Sc₂Te in I4/mmm, tetragonal, -3% (001) biaxial strain by r²SCAN => a 3.987 Å, c-axis lattice parameter 16.45 Å, mass per unit volume 5.527 g/cm³, average distance from each atom to its closest neighbor 2.888 Å, shortest Sc–neighbor distance in the first coordination shell 2.819 Å, longest Sc bond length in the first coordination shell 3.008 Å
ε-indium(II) selenide, +1.6% uniaxial strain parallel to [0001] by HSE06+D3 => a 4.025 Å, c-axis lattice parameter 17.39 Å, mass per unit volume 5.277 g/cm³, average distance from each atom to its closest neighbor 2.640 Å, shortest Se–neighbor distance in the first coordination shell 2.640 Å, longest Se bond length in the first coordination shell 2.640 Å; vs lab value: unstrained InSe (P-6m2): a = 4.005, c = 16.64 Å (X-ray diffraction); unstrained InSe (phase not stated): density = 5.55 g/cm³